Computed values

Compound & Space group & Method & Atomic volume [Å³ per atom] & lab value \\
\hline
Na2ZnSiO4 & Pc & DFT-HSE06 & 12.6 & volume = 12.51 Å³/atom (diffraction) \\
cadmium zinc oxide CdZn$_{2}$O$_{3}$ & No. 36 & DFT-r2SCAN & 13.1 & - \\
Ta-Pt compound TaPt$_{4}$ & No. 87 & DFT-r2SCAN & 15.6 & - \\
K2GeAs2 & Ibam & DFT-r2SCAN & 30.9 & volume = 30.58 Å³/atom (diffraction) \\
strontium thiogallate (SrGa$_{2}$S$_{4}$) & No. 66 & DFT-r2SCAN & 23.9 & - \\
Rb2HgSnTe4 & #121 & DFT-HSE06 & 37.8 & volume = 35.31 Å³/atom (100 K, diffraction) \\
Ta-Cu-Ga compound Ta$_{2}$CuGa$_{3}$ & No. 194 & DFT-PBEsol & 14.5 & - \\
silver bismuth vanadium fluoride Ag$_{8}$Bi$_{7}$VF$_{32}$ & No. 139 & r2SCAN0 & 14.6 & - \\
potassium magnesium nickel fluoride K$_{2}$MgNiF$_{6}$ & No. 123 & r2SCAN+U & 12.8 & - \\
Ta5W3 & P4/mmm & DFT-r2SCAN & 17.1 & - \\
Sc-Ni-Hg compound Sc$_{2}$Ni$_{2}$Hg & No. 65 & DFT-r2SCAN & 17.0 & - \\
Nb-Pt compound Nb$_{5}$Pt$_{3}$ & No. 65 & DFT-r2SCAN & 16.8 & - \\